Calculated properties

optB88-vdW gives α-MoSi2 in I4/mmm a volume per atom of 13.9 Å^3/atom. As measured, MoSi2 (I4/mmm) has a volume of 13.42 Å³/atom (diffraction).
LDA (VWN) predicts that a free-standing 2D crystal of MoReS<sub>4</sub> (ε<sub>biax</sub> = +1% in plane) has a calculated band gap E<sub>g</sub> of 0.00 eV.
LDA gives L12 NiPt<sub>3</sub> in Pm-3m (remark: without LO-TO splitting) a top zone-centre optical mode of 218 cm-1.
r²SCAN gives cubic CsMn<sub>2</sub>F<sub>6</sub> in Fd-3m a maximum local spin moment of 4.240 μB.
PBE gives hcp Ag in P63/mmc (remark: doubtful) an average Fermi velocity of 13.52 10⁵ m/s.
PBEsol gives tetragonal Zn<sub>2</sub>SiO<sub>4</sub> in I-42d a harmonic mean of the directional hole effective masses of 2.721 m₀.
r²SCAN predicts that monoclinic Cd<sub>4</sub>SSe<sub>2</sub>Te in Pm (biaxial ε<sub>∥</sub> = +2%, (001) plane) has a cell parameter a of 7.275 Å, a cell parameter along the b axis of 4.456 Å, a lattice parameter c of 7.408 Å, a crystal density of 5.305 g/cc, a ⟨d<sub>NN</sub>⟩ of 2.640 Å and a smallest first-neighbour distance of selenium of 2.638 Å.
MACE-MPA-0 (machine-learned potential) predicts that monoclinic YScAlN<sub>3</sub> in Pm has a lowest zone-center optical phonon frequency (negative if imaginary) of 111.5 cm-1.
HSEsol predicts that orthorhombic ordered Sn<sub>0.5</sub>Ge<sub>0.5</sub>Se in Pmn2<sub>1</sub> has a calculated smallest direct gap of 1.170 eV.
PBE0@PBE gives MgSO4 in Cmcm (+2.4% uniaxial strain along [010]) a calculated smallest direct gap of 8.514 eV.
MS2 predicts that hexagonal GaP in P6<sub>3</sub>/mmc has a formation energy from the elements of 0.04 eV/atom. Experiment gives GaP (cubic, F-43m) a formation enthalpy of -102.5 kJ/mol, or -0.5312 eV/atom (298 K).
HSE06@PBE predicts that tetragonal PtH<sub>4</sub> in I4<sub>1</sub>md has a calculated smallest direct gap of 3.629 eV.
PBE+D3(BJ) predicts that tetragonal In<sub>2</sub>SbBi in P4mm (biaxial ε<sub>∥</sub> = +2.25%, (001) plane) has a strain energy of 5.792 meV atom⁻¹ and a mean biaxial stress (tension positive) of 1.477 GPa.
revPBE+D3 predicts that Mg3Cd4HgSe8 in Pm (+2% biaxial strain in the (010) plane, other dimensions held) has a calculated smallest direct gap of 1.064 eV.
PBE0 gives trigonal ordered In<sub>0.25</sub>Ga<sub>0.75</sub>Se in P3m1 a calculated band gap E<sub>g</sub> of 2.05 eV.
PBEsol predicts that a sheet of TaWS3Se (+2% uniaxial strain in its plane, at right angles to a shortest lattice vector, other dimensions held) has a DOS within ~0.2 eV of E<sub>F</sub> of 0.468 states/eV per atom, a strain energy of 4.372 meV atom⁻¹ and an in-plane uniaxial stress (+ tensile, − compressive) of 2.413 N/m.
PBE gives orthorhombic BaScInSi<sub>2</sub> in Cmmm (biaxial ε<sub>∥</sub> = -2.4%, (001) plane) a DOS within ~0.2 eV of E<sub>F</sub> of 0.569 states/eV per atom and a mean biaxial stress (tension positive) of -1.423 GPa.
MACE-MPA-0 (machine-learned potential) gives tetragonal La<sub>2</sub>PbGeO<sub>6</sub> in I4/m (remark: without LO-TO splitting) a top zone-centre optical mode of 646 cm-1.
PBE gives monoclinic Sn<sub>2</sub>Ge<sub>2</sub>SeTe<sub>3</sub> in Cm (uniaxially strained by -1.5% along [001]) a strain energy of 0.720 meV atom⁻¹ and a uniaxial stress (tension positive) of -0.484 GPa.
RPBE predicts that Ag3Cu2NiSn2 in Amm2 has a DOS within ~0.2 eV of E<sub>F</sub> of 0.409 states/eV per atom.
PET-MAD-S 1.6 (machine-learned potential) predicts that trigonal Hf<sub>2</sub>TiC<sub>2</sub>N in P3m1 has a lowest zone-center optical phonon frequency (negative if imaginary) of 108.7 cm-1.
rigid-ion Morse (force field) gives tetragonal Sr<sub>2</sub>TiSnO<sub>6</sub> in I4/m (uniaxially strained by +1% along [110]) (remark: doubtful) a strain energy of 0.768 meV atom⁻¹ and a uniaxial stress (tension positive) of 1.904 GPa.
PET-MAD-S 1.6 (machine-learned potential) gives monoclinic HfWS<sub>4</sub> in Pc a G<sub>VRH</sub> of 43.20 GPa, a VRH-averaged elastic modulus E of 114.9 GPa, a ν (Hill average) of 0.330, a speed of sound (longitudinal, polycrystalline) of 4.866 km s⁻¹, an isotropic aggregate V<sub>S</sub> of 2.451 km s⁻¹ and a Debye temperature from elastic constants of 307.3 K.
LDA gives monoclinic Li<sub>2</sub>TaNbO<sub>6</sub> in C2 an effective mass of electrons of 1.36 m₀.
revPBE gives h-BN an effective mass of electrons of 0.54 m₀.
PBEsol gives tetragonal BaYMn<sub>2</sub>O<sub>5</sub> in P4/mmm (spins antiparallel between neighbouring (001) planes) a volume per atom of 12.4 Å^3/atom. In the lab, BaYMn2O5 (P4/nmm) shows a volume of 13.08 Å³/atom (diffraction).
PBEsol gives CdSr3F8 in C2/m a mean distance between the cadmium site and the 8 closest atoms of 2.388 Å.
r²SCAN predicts that rhombohedral Ti<sub>2</sub>Si<sub>3</sub>C<sub>5</sub> in R3m has an effective mass of electrons of 0.83 m₀.
PET-MAD-S 1.6 (machine-learned potential) gives a free-standing 2D crystal of ordered In<sub>0.5</sub>Ga<sub>0.5</sub>Se (uniaxial Δa/a<sub>0</sub> = +1.6%, with a the shortest lattice vector) a strain energy of 1.527 meV atom⁻¹ and an in-plane uniaxial stress (+ tensile, − compressive) of 0.914 N/m.
r²SCAN predicts that VWN2 in R-3m (at 10 GPa) (remark: doubtful) has a DOS within ~0.2 eV of E<sub>F</sub> of 0.730 states/eV per atom and an average Fermi velocity of 3.738 10⁵ m/s.
PBE gives orthorhombic Ru<sub>2</sub>Rh in Cmcm (biaxial ε<sub>∥</sub> = -1%, (100) plane) a DOS within ~0.2 eV of E<sub>F</sub> of 0.815 states/eV per atom.
r2SCAN+rVV10 predicts that hexagonal MoRu<sub>4</sub> in P-6m2 (biaxial ε<sub>∥</sub> = +2%, (0001) plane) has a calculated band gap E<sub>g</sub> of 0.00 eV.